compound; space group; system; method; remark; result; lab value
monoclinic Sr₂SbSnP; P2₁/m; -; DFT-r2SCAN; -; calculated minimum vertical band gap 0.996 eV; -
FeSi-type RuSi; P213; -3% biaxial strain in the (111) plane; DFT-HSE06; doubtful; calculated band-gap energy 0.5 eV; unstrained RuSi (P213): band gap 0.26 eV (electrical transport)